{"formula": "Cr2AgS4", "sg": "Fd-3m, No. 227", "case": "ferromagnetic alignment", "xc": "DFT-LDA", "highest spin moment of any atom [μ_B]": 2.410}
{"formula": "wolframite-type NiMoO4", "xc": "M06-SX", "highest spin moment of any atom [μ_B]": 1.767, "experiment": "NiMoO4 (C2/m): ordered moment = 1.62 μB (for Ni, 1.5 K, neutron powder diffraction)"}
{"formula": "SrMnSb2", "sg": "P4/nmm, No. 129", "case": "under biaxial strain of +1.5% in the (001) plane", "xc": "TPSS", "highest spin moment of any atom [μ_B]": 3.847, "experiment": "unstrained SrMnSb2 (orthorhombic Pnma): ordered moment = 4 μB (single crystal, for Mn, 80 K, single-crystal neutron diffraction)"}
{"formula": "RuIr3Co4", "sg": "C2/m, No. 12", "case": "ferromagnetic alignment", "xc": "SOGGA", "highest spin moment of any atom [μ_B]": 1.256}
{"formula": "TlFeCl6", "sg": "R-3", "case": "spins up-up-down", "xc": "LDA+U", "highest spin moment of any atom [μ_B]": 3.916, "energy referenced to the calculation started from parallel spins [meV per Fe atom]": -12.07}
{"formula": "cubic perovskite TlNiF3", "sg": "Pm-3m, No. 221", "case": "under biaxial strain of -2% in the (110) plane", "xc": "r2SCAN+rVV10", "remark": "doubtful: the result may have an error that comes from the set-up or the analysis", "highest spin moment of any atom [μ_B]": 1.731}
{"formula": "EuAuBi", "sg": "P63/mmc, No. 194", "xc": "OFR2", "highest spin moment of any atom [μ_B]": 6.397}
{"formula": "Cu2MnSn", "sg": "Fm-3m", "case": "spins tetrahedral", "xc": "HSE06 hybrid DFT", "highest spin moment of any atom [μ_B]": 4.146, "experiment": "Cu2MnSn (Heusler, Fm-3m): ordered moment = 4.1 μB (for Mn)"}
{"formula": "BiVCl6", "sg": "R-3, No. 148", "xc": "LAK", "highest spin moment of any atom [μ_B]": 1.867}
{"formula": "NbCoSe2", "sg": "P-4m2, No. 115", "case": "under biaxial strain of +3.6% in the (001) plane, other dimensions fixed", "xc": "HSEsol", "highest spin moment of any atom [μ_B]": 1.900}
{"formula": "NdHgPO", "sg": "R-3m, No. 166", "xc": "BEEF-vdW", "highest spin moment of any atom [μ_B]": 2.982}
{"formula": "Sc2V2AsP3O16", "sg": "Cm", "case": "spins ferromagnetic", "xc": "TASK", "highest spin moment of any atom [μ_B]": 1.988}
{"formula": "infinite-layer YNiO2", "xc": "optPBE-vdW", "remark": "doubtful", "highest spin moment of any atom [μ_B]": 0.169}
{"formula": "TiCo2", "sg": "I41/amd, No. 141", "xc": "GGA-PBEsol", "remark": "doubtful", "highest spin moment of any atom [μ_B]": 0.106}
{"formula": "TlCoF3", "sg": "P4/mmm", "xc": "HSE06 hybrid DFT", "highest spin moment of any atom [μ_B]": 2.786}
{"formula": "ScCr2AlO6", "sg": "R3, No. 146", "case": "uniaxial strain ∥ [0001]: +0.8%", "xc": "HSE06 hybrid DFT", "highest spin moment of any atom [μ_B]": 2.617}
{"formula": "MnGeSe4", "sg": "P2/m, No. 10", "case": "FM ordering", "xc": "HSE06 hybrid DFT", "highest spin moment of any atom [μ_B]": 3.581}
{"formula": "C4H16Cl4FeN2", "sg": "P21/c", "xc": "DFT-LDA", "highest spin moment of any atom [μ_B]": 3.282}
{"formula": "MnInAsSe", "sg": "R3m, No. 160", "xc": "DFT-LDA", "remark": "not the ground state", "highest spin moment of any atom [μ_B]": 4.214}
{"formula": "Rb2TlTb3S6", "sg": "C2/m, No. 12", "case": "under 1 GPa", "xc": "GGA-PBEsol", "highest spin moment of any atom [μ_B]": 5.861}
{"formula": "H4CoO2Br2", "sg": "C2/m", "xc": "GGA-PBEsol", "highest spin moment of any atom [μ_B]": 2.365}
{"formula": "Mg4NiO5", "sg": "C2/m, No. 12", "case": "ferromagnetic alignment", "xc": "GGA-PBEsol", "highest spin moment of any atom [μ_B]": 1.521}
{"formula": "Li3UO4", "sg": "I4/mmm, No. 139", "xc": "r2SCAN meta-GGA", "highest spin moment of any atom [μ_B]": 1.088}
{"formula": "BiIn2FeO6", "sg": "R3, No. 146", "xc": "TASK", "remark": "not the ground state", "highest spin moment of any atom [μ_B]": 4.232}
{"formula": "LaFeO3", "sg": "R-3c", "case": "spins 90° spiral", "xc": "HSE06 hybrid DFT", "highest spin moment of any atom [μ_B]": 3.928, "experiment": "LaFeO3 (orthorhombic perovskite, Pnma): ordered moment = 4.4 μB (for Fe, neutron diffraction)"}
{"formula": "CdMn3Se2Te2", "sg": "R3m", "case": "at 2 GPa", "xc": "HSE06 hybrid DFT", "remark": "not the ground state", "highest spin moment of any atom [μ_B]": 4.630}
{"formula": "BaCoC2O6", "sg": "R-3m", "case": "spins alternating (10-11) planes", "xc": "r2SCAN meta-GGA", "highest spin moment of any atom [μ_B]": 2.656, "E − E(FM start) [meV per Co atom]": -380.2}
{"formula": "Mo4GaTe4Se4", "sg": "F-43m, No. 216", "case": "under biaxial strain of +1.5% in the (001) plane", "xc": "r2SCAN meta-GGA", "highest spin moment of any atom [μ_B]": 0.235}
{"formula": "TbOF", "sg": "Cmme, No. 67", "xc": "r2SCAN-L", "highest spin moment of any atom [μ_B]": 5.762}
{"formula": "Pb4MnSe2Te3", "sg": "I4mm, No. 107", "case": "under biaxial strain of -1.2% in the (001) plane", "xc": "HSE06 hybrid DFT", "remark": "not the ground state", "highest spin moment of any atom [μ_B]": 4.662, "E_strained − E_unstrained [meV per atom]": 3.410, "average in-plane stress (tensile positive) [GPa]": -1.523}
{"formula": "CdFeC2O6", "sg": "R-3, No. 148", "case": "antiferromagnetic order between adjacent (0001) planes", "xc": "r2SCAN meta-GGA", "highest spin moment of any atom [μ_B]": 3.591}
{"formula": "Fe2P2O7", "sg": "C2/m, No. 12", "case": "under uniaxial strain of +1% in the [010] direction, other dimensions fixed", "xc": "HSE06 hybrid DFT", "highest spin moment of any atom [μ_B]": 3.729, "E_strained − E_unstrained [meV per atom]": 0.416, "applied uniaxial stress (σ > 0 for tension) [GPa]": 1.710}